rVV10 gives Zn4Se3Te [Pmm2] a calculated band-gap energy of 0.88 eV.
rVV10 predicts that Hf3TiSe8 [P1] has a calculated band-gap energy of 0.26 eV.
HSE03 gives ZrTa2Rh9 [P-3m1] (+2% uniaxial deformation along [11-20], cell otherwise fixed) a calculated band-gap energy of 0.00 eV.
HSE06 gives Cr2MoVN4 [P3m1] a calculated band-gap energy of 0.00 eV.
HSE06 predicts that Au2Al2Se3S [P1] has a calculated band-gap energy of 1.37 eV.
rev-vdW-DF2 gives PbCd2Se2S [Cm] a calculated band-gap energy of 1.55 eV.
optB88-vdW gives BaPb2SnTe4 [P4/mmm] a calculated band-gap energy of 0.72 eV.
HSE12 gives PdAuIn2 [P-3m1] (-3% biaxial strain in the (0001) plane) a calculated band-gap energy of 0.00 eV.
HISS+SOC predicts that InB3N3As [R3m] (remark: doubtful) has a calculated band-gap energy of 0.56 eV.
HISS gives MgPb3S4 [P3m1] a calculated band-gap energy of 1.85 eV.
When TiIrGe (Pnma) is measured, the band gap is 0 eV (a metal, no gap). HISS+SOC predicts that TiIrGe [P-6m2] has a calculated band-gap energy of 0.00 eV.
In experiments on unstrained BiSBr (Pnma), the optical gap is 1.96 eV (optical absorption). r²SCAN+D3(BJ) predicts that BiSBr [P21/m] ((100)-plane biaxial strain: +0.8%) has a calculated band-gap energy of 1.69 eV.